DFT results

Formula, Symmetry, Case, Functional, Result, experimental value
Ge2 O6 Ti1, "C2, #5", uniaxially strained by -3% along [001], rigid-ion Morse (force field), volume 17.0 A^3/atom, -
In1 N4 Sc1 Y2, "I-4m2, #119", -, PET-MAD-S 1.6+D3(BJ) (machine-learned potential), bulk modulus K 178 GPa, -
Ag1 Si1 Y1, "P-62m, #189", -, r²SCAN, "theoretical density 6.226 g/cm^3; mean NN distance 2.778 angstrom; lattice constant a 7.038 angstrom; cell length c 4.194 angstrom; ⟨d_NN⟩ (Si site, 9-fold coordination) 2.855 angstrom", -
Cu3 N1, "Pm-3m, #221", "ε = -3.6% along [001], all other strain components zero", HSE, calculated smallest valence-to-conduction band gap at the same k-point 1.445 eV, "Cu3 N1 (Pm-3m): smallest direct gap = 2.21 eV (film, deposited in pure N2 at 3.5 Pa, Tauc plot)"
Ge1 O4 Sn1, "Cmmm, #65", (001) plane strained biaxially by +2%, GGA-PBEsol, E(ε) − E(0) 8.316 meV atom⁻¹; ⟨σ_∥⟩ (tension positive) 6.194 GPa, -
Mo1 Ti1, "Pm-3m, #221", -, GGA-PBEsol, volume 15.3 A^3/atom, -
KNi3F7, Imma, -, PBE+U, lattice constant a 6.989 angstrom; lattice parameter b 10.89 angstrom; cell length c 7.356 angstrom, -
Cu3Au-type MnPt3, -, -, vdW-DF-cx, net magnetization 1.05 Bohr magnetons per atom, saturation moment per atom = 1.01 μB